compound & symmetry & case & measured & functional & result \\
\hline
CuInSiS$_{4}$ (110) & I$\bar{4}$ & - & - & r2SCAN+rVV10 & adsorption energy of whole H2 in the try's functional -0.11 eV \\
Ba$_{7}$SrPb$_{6}$Ti$_{2}$O$_{24}$ & R32 & - & - & DFT-HSE06 & calculated band gap with spin-orbit coupling 1.90 eV; density 7.85 g/cm³; energy above competing phases 28 meV/atom \\
Li$_{11}$AgZr$_{4}$Nb$_{4}$Te$_{8}$O$_{48}$ & P1 & - & - & r2SCANh & calculated band gap with spin-orbit coupling 2.74 eV; density 5.33 g/cm³; energy above competing phases 17 meV/atom \\
Ag$_{3}$HgAl$_{2}$ & P$\bar{6}$m2 & - & - & DFT-r2SCAN & density 9.12 g/cm³; energy above competing phases 46 meV/atom; cohesive energy 2.71 eV/atom; states at Fermi level 0.24 per eV per atom \\
Bi2Zn3B7N7 & P3 & - & - & DFT-r2SCAN & density 3.13 g/cm³; energy above competing phases 103 meV/atom; cohesive energy 5.43 eV/atom \\
pilsenite (Bi4Te3) & R-3m & - & volume 34.22 Å³/atom (diffraction) & r2SCAN+rVV10 & volume 34.6 Å³/atom \\
LaHfTi$_{2}$Ta$_{3}$N$_{10}$ & Amm2 & - & - & DFT-r2SCAN & formation energy -1.45 eV/atom \\
HfTaSe$_{4}$ & P2/m & - & - & r2SCAN+D4 & net magnetic moment 0.00 μB/atom \\
ZnAl$_{4}$As$_{2}$Se$_{4}$ & C222 & - & - & r2SCAN+rVV10 & bulk modulus 56 GPa \\
clinopyroxene CaMnSi$_{2}$O$_{6}$ & - & neutral Si vacancy, Si-rich regime & - & r2SCAN+U & formation energy 9.41 eV \\
ZrPt & P4/nmm & - & - & DFT-r2SCAN & shear modulus 48 GPa; Young's modulus 128 GPa \\
ScHf$_{2}$TaC$_{4}$ & P4/mmm & dilute O solute & - & DFT-r2SCAN & heat of solution of O on C's site -7.46 eV; heat of solution of O on C's site at saturation -0.79 eV; change of volume by one atom of O on C's site -2.2 Å³ \\
ZrTe$_{2}$ & Pnma & - & - & DFT-r2SCAN & volume 29.8 Å³/atom \\
TiSi$_{5}$N$_{8}$ & Pm & - & - & DFT-r2SCAN & formation energy -1.27 eV/atom \\
ThTc$_{3}$B$_{2}$ (11$\bar{2}$1) & P6/mmm & - & - & DFT-r2SCAN & surface energy 2.13 J/m2 \\
ZrFe$_{4}$P$_{12}$ & Im$\bar{3}$ & - & - & DFT-r2SCAN & shear modulus 135 GPa; Young's modulus 321 GPa \\